Computed values

Crystal & Space group & System & Functional & Result & experiment \\
\hline
4H-germanium & - & (0001) surface plane, 13.1 Å film, hydrogen-capped & DFT-PBEsol & ionization potential 4.32 eV & - \\
AlGa$_2$P$_2$As & I$\bar{4}$m2 & (100) surface plane, 3.9 Å film & DFT-PBEsol & mean distance to the nearest neighbour 2.312 Å; distance between the film's outermost nuclei 3.221 Å; shortest distance between two atoms 2.283 Å & - \\
β-zirconium diiodide & - & - & r2SCAN+rVV10 & volume 32.3 Å³/atom & volume = 31.73 Å³/atom (diffraction) \\
AlGa$_3$As$_3$Sb & Cm & (010) surface plane, 4.1 Å film & HSE06@PBE & electron affinity 3.42 eV & - \\